DFT results

CuBe2GaS4 (space group I-4) was studied in HSE06 hybrid DFT, where its calculated smallest direct band-gap energy E_g,dir equals 3.36 eV, its calculated band gap in the presence of spin-orbit coupling equals 3.35 eV, its volumetric mass density equals 3.54 g cm⁻³ and its E_compound − E_competing phases equals 19 meV/atom.
Fe2InO4 (space group C2/m) was studied in r2SCAN meta-GGA, where its calculated smallest direct band-gap energy E_g,dir equals 0.47 eV and its calculated band gap in the presence of spin-orbit coupling equals 0.32 eV.
Ca2LaFe2GaO8 (space group Pm) was studied in HSE06 hybrid DFT, where its calculated smallest direct band-gap energy E_g,dir equals 3.59 eV, its volumetric mass density equals 5.14 g cm⁻³ and its E_compound − E_competing phases equals 23 meV/atom.
CdZnSe2 (space group P-4m2) was studied in HSEsol, where its calculated smallest direct band-gap energy E_g,dir equals 1.74 eV, its calculated band gap in the presence of spin-orbit coupling equals 1.60 eV, its volumetric mass density equals 5.58 g cm⁻³ and its E_compound − E_competing phases equals 13 meV/atom. Experimentally, CdZnSe2 (alloy, F-43m) has a band gap of 2.1 eV (experimental value quoted from Adachi's 2009 compilation).
Within HSE06 hybrid DFT, Al2Si4O10(O2) (space group P-1) is found to have a calculated smallest direct band-gap energy E_g,dir of 5.73 eV.
thortveitite-type In2Ge2O7 (space group C2/m) was studied in HSE06 hybrid DFT, where its calculated smallest direct band-gap energy E_g,dir equals 3.86 eV. Experimentally, it has a band gap of 4.43 eV.
Within HSE06 hybrid DFT, BaLa3Sc4O11(OH) (space group Pm) is found to have a calculated smallest direct band-gap energy E_g,dir of 5.83 eV, a volumetric mass density of 5.63 g cm⁻³ and an E_compound − E_competing phases of 39 meV/atom.
Sr3PbF8 (space group I4/mmm) was studied in HSE06 hybrid DFT, where its calculated smallest direct band-gap energy E_g,dir equals 7.11 eV.
Within r2SCAN meta-GGA, Ag4HgSi2S7 (space group Cc) is found to have a calculated smallest direct band-gap energy E_g,dir of 1.61 eV.
BaMnAsF (space group P4/nmm) was studied in HSE06 hybrid DFT, where its calculated smallest direct band-gap energy E_g,dir equals 1.85 eV.
Rb2Hg3Te4 (space group Pbcn) was studied in HSE06 hybrid DFT, where its calculated smallest direct band-gap energy E_g,dir equals 1.87 eV and its calculated band gap in the presence of spin-orbit coupling equals 1.67 eV.
K2PbCr2O8 (space group R-3m) was studied in HSE06 hybrid DFT, where its calculated smallest direct band-gap energy E_g,dir equals 3.66 eV.
Within HSE06 hybrid DFT, thortveitite-type magnesium pyroarsenate is found to have a calculated smallest direct band-gap energy E_g,dir of 5.58 eV, a volumetric mass density of 3.96 g cm⁻³ and an E_compound − E_competing phases of -4 meV/atom. In the lab, it shows a density of 4.004 g/cm³ (thortveitite type, X-ray density).
rubidium lanthanum tungstate (space group C2/m) was studied in HSE06 hybrid DFT, where its calculated smallest direct band-gap energy E_g,dir equals 5.24 eV and its calculated band gap in the presence of spin-orbit coupling equals 5.16 eV.
Ca2FeTeO6 (space group P2_1/c) was studied in r²SCAN+U, where its calculated smallest direct band-gap energy E_g,dir equals 1.96 eV.
Within r²SCANh, Y4GeTe4 (space group C2/m) is found to have a calculated smallest direct band-gap energy E_g,dir of 1.19 eV, a calculated band gap in the presence of spin-orbit coupling of 0.31 eV, a volumetric mass density of 5.46 g cm⁻³ and an E_compound − E_competing phases of -7 meV/atom.
BaGdAgTe3 (space group Cmcm) was studied in HSE06 hybrid DFT, where its calculated smallest direct band-gap energy E_g,dir equals 1.70 eV and its calculated band gap in the presence of spin-orbit coupling equals 1.20 eV.
Within r²SCAN+rVV10, Zn2Sn2SbP3 (space group C2) is found to have a calculated smallest direct band-gap energy E_g,dir of 0.67 eV.
Ba2AuBi (space group Fm-3m) was studied in HSE06 hybrid DFT, where its calculated smallest direct band-gap energy E_g,dir equals 1.18 eV and its calculated band gap in the presence of spin-orbit coupling equals 0.58 eV.
MgSbF5 (space group P2_1/c) was studied in HSE06 hybrid DFT, where its calculated smallest direct band-gap energy E_g,dir equals 5.60 eV and its calculated band gap in the presence of spin-orbit coupling equals 5.56 eV.
Rb2SbBr5 (space group I4mm) was studied in HSE06 hybrid DFT, where its calculated smallest direct band-gap energy E_g,dir equals 3.69 eV and its calculated band gap in the presence of spin-orbit coupling equals 3.33 eV.
BaSrMgWO6 (space group F-43m) was studied in HSE06 hybrid DFT, where its calculated smallest direct band-gap energy E_g,dir equals 4.40 eV.
Within HSE06 hybrid DFT, CuCdAlS3 (space group Cm) is found to have a calculated smallest direct band-gap energy E_g,dir of 1.94 eV, a calculated band gap in the presence of spin-orbit coupling of 1.92 eV, a volumetric mass density of 3.99 g cm⁻³ and an E_compound − E_competing phases of 30 meV/atom.
Within HSE06 hybrid DFT, double perovskite Ca2AlTaO6 is found to have a calculated smallest direct band-gap energy E_g,dir of 5.99 eV, a volumetric mass density of 5.77 g cm⁻³ and an E_compound − E_competing phases of -16 meV/atom.
Sr2Ag2ZrS5 (space group C2/m) was studied in HSE06 hybrid DFT, where its calculated smallest direct band-gap energy E_g,dir equals 1.47 eV and its calculated band gap in the presence of spin-orbit coupling equals 1.15 eV.
Within HSE06 hybrid DFT, AgIn2AsS2 (space group I-4m2) is found to have a calculated smallest direct band-gap energy E_g,dir of 0.80 eV and a calculated band gap in the presence of spin-orbit coupling of 0.77 eV.
SrGe4O9 (space group P321) was studied in HSE06 hybrid DFT, where its calculated smallest direct band-gap energy E_g,dir equals 5.22 eV, its calculated band gap in the presence of spin-orbit coupling equals 5.22 eV, its volumetric mass density equals 4.84 g cm⁻³ and its E_compound − E_competing phases equals -18 meV/atom.
Within HSE06 hybrid DFT, Cu2ZnSnTeSe3 (space group Cm) is found to have a calculated smallest direct band-gap energy E_g,dir of 0.53 eV.
calcium magnesium nitride (space group P-3m1) was studied in HSE06 hybrid DFT, where its calculated smallest direct band-gap energy E_g,dir equals 3.28 eV. In experiments on it, the band gap is 3.2 eV (trigonal P-3m1, powder, 300 K, diffuse reflectance).
Within HSE06 hybrid DFT, HfVO4 (space group C2/m) is found to have a calculated smallest direct band-gap energy E_g,dir of 3.21 eV, a volumetric mass density of 6.28 g cm⁻³ and an E_compound − E_competing phases of 26 meV/atom.
Cu2CdGeSe3S (space group Cm) was studied in HSE06 hybrid DFT, where its calculated smallest direct band-gap energy E_g,dir equals 1.05 eV and its calculated band gap in the presence of spin-orbit coupling equals 1.01 eV.
Within HSE06 hybrid DFT, 6H-Ba3ZnSb2O9 is found to have a calculated smallest direct band-gap energy E_g,dir of 4.09 eV and a calculated band gap in the presence of spin-orbit coupling of 4.10 eV.